[PET-OMAD-S (machine-learned potential)] CsCl-type LaIn (space group Pm-3m, No. 221): C11 = 37.70 GPa, C12 = 56.82 GPa, C44 = 28.60 GPa, maximum phonon frequency at Γ (simulation cell) = 101.1 cm⁻¹
[TASK] Sc2AlN3 (space group P-3m1, No. 164), -1.5% biaxial strain in the (0001) plane, other dimensions held: computed bandgap = 1.1 eV
[MEAM (force field)] Ti (space group P6/mmm), -1.5% uniaxial strain along [0001]: volume per atom = 18 A^3/atom; vs experiment: unstrained Ti (P63/mmc): volume = 17.64 Å³/atom (diffraction)
[DFT-r2SCAN] MgLaScCd (space group F-43m, No. 216), -1% uniaxial strain along [100]: volume per atom = 27 A^3/atom
[r2SCAN+D3(BJ)] AuBr3 (space group P-1, No. 2): volume per atom = 31 A^3/atom; vs experiment: AuBr3 (P21/c): volume = 30.66 Å³/atom (diffraction)
[DFT-PBEsol] Pt2CuAl (space group Fm-3m, No. 225): E_form = -0.7 eV/atom
[DFT-r2SCAN] In3Ga2P2As3 (space group C2, No. 5), on the lattice of In3Ga2P2Sb3: avg. NN distance rNN = 2.561 angstrom, average As-site bond length (4 nearest neighbors) = 2.670 angstrom
[DFT-r2SCAN] MgZn2WO6 (space group R3, No. 146): lowest Γ-point phonon frequency excluding acoustic modes (imaginary reported as negative) = 65.76 cm⁻¹
[LAK] ZrTiPt2Si2 (space group P-4m2, No. 115): E_form = -1.0 eV/atom
[DD-RSH-CAM] K2CdO2 (space group I4/mmm, No. 139): computed minimum direct band gap = 4.772 eV
[DFT-HSE06] GaB3N4 (space group P-43m): maximum phonon frequency at Γ (simulation cell) = 1055 cm⁻¹, enthalpy of mixing ΔH_mix from the F-43m end members GaN and BN = 359.8 meV/atom
[PBEsol+U] TiNH (space group F-43m, No. 216): lowest Γ-point phonon frequency excluding acoustic modes (imaginary reported as negative) = 261.2 cm⁻¹
[rSCAN] MgPtZnIn (space group F-43m, No. 216): volume per atom = 17 A^3/atom
[DFT-PBEsol] InAl4PSb4 (space group I-4): εs = 14
[r2SCAN+D3(BJ)] Nb3MoS8 (space group R3m, No. 160), +3% biaxial strain in the (0001) plane, other dimensions held (remark: without LO-TO splitting): highest optical phonon frequency at Γ = 389 cm⁻¹
[PET-OMat-S (machine-learned potential)] Hf3Sc3Ru4Ga2 (space group I4/mmm, No. 139): E_form = -0.7 eV/atom
[PET-MAD-S 1.6 (machine-learned potential)] Na3F2Cl (space group P-3m1): C44 = 30.31 GPa, ν (Hill average) = 0.247, longitudinal wave velocity of the polycrystalline aggregate = 5.327 km s⁻¹, isotropic aggregate VS = 3.087 km s⁻¹, Debye characteristic temperature from elastic data = 412.4 K
[DFT-HSE06] MgCd4O5 (space group I4/m, No. 87): E_form = -1.3 eV/atom
[DFT-r2SCAN] Au2AgGa (space group I4/mmm, No. 139): density of states within about 0.2 eV of the Fermi energy = 0.328 states/eV per atom, average electron speed at the Fermi level = 10.89 10⁵ m/s
[PET-OMAD-S (machine-learned potential)] Sn5CdS6 (space group C2/m, No. 12): bulk modulus = 59 GPa
[DFT-PBEsol] Cu2InGaSeS3 (space group Cm): isotropic aggregate VS = 2.448 km s⁻¹, Debye characteristic temperature from elastic data = 300.0 K
[r2SCAN+D3(BJ)] Zn3InAlS6 (space group R3m, No. 160) (remark: doubtful: the gap is so narrow that the bands may be inverted): average electron effective mass = 0.17 m0
[PBEsol+U] Cs2SnZn2Te4 (space group C2/m, No. 12): volume per atom = 35 A^3/atom
[EV93] InCdBiCl6 (space group P312): mean electronic dielectric constant ε∞ = 3.516, orientationally averaged refractive index in the long-wavelength limit = 1.875, Δn (ne − no) = -0.055
[DFT-r2SCAN] Y6Si3TeS2 (space group C2/m, No. 12): computed bandgap = 0.0 eV
[r2SCAN+D4] SrLuAgS3 (space group Cmcm, No. 63): mean electronic dielectric constant ε∞ = 5.867, orientationally averaged refractive index in the long-wavelength limit = 2.422
[DFT-PBEsol] La2NiRhGe6 (space group Amm2, No. 38): density of states within about 0.4 eV of the Fermi energy = 0.327 states/eV per atom, Voigt–Reuss–Hill shear modulus = 50.03 GPa, Young's modulus E in the Hill approximation = 129.6 GPa, maximum phonon frequency at Γ (simulation cell) = 270.4 cm⁻¹, enthalpy of mixing ΔH_mix from the I4mm end members LaRhGe3 and LaNiGe3 = -1.475 meV/atom, ν (Hill average) = 0.295
[DFT-PBEsol] LuNbSe4 (space group C2/c) (remark: without LO-TO splitting): highest optical phonon frequency at Γ = 277 cm⁻¹
[DFT-r2SCAN] Mo2ZrCN2 (space group P3m1) (remark: without LO-TO splitting): highest optical phonon frequency at Γ = 649 cm⁻¹
[DFT-PBEsol] Al3GaP2As2 (space group Amm2, No. 38) (remark: without LO-TO splitting): highest optical phonon frequency at Γ = 418 cm⁻¹
[DFT-HSE06] BaGaGe (space group P-6m2, No. 187), on the lattice of BaAuGe: density of states within about 0.2 eV of the Fermi energy = 0.405 states/eV per atom, average electron speed at the Fermi level = 6.858 10⁵ m/s
[DFT-HSE06] Ta2InC (space group R3m, No. 160), on the lattice of Hf2InC: density of states within about 0.2 eV of the Fermi energy = 0.337 states/eV per atom, average electron speed at the Fermi level = 5.754 10⁵ m/s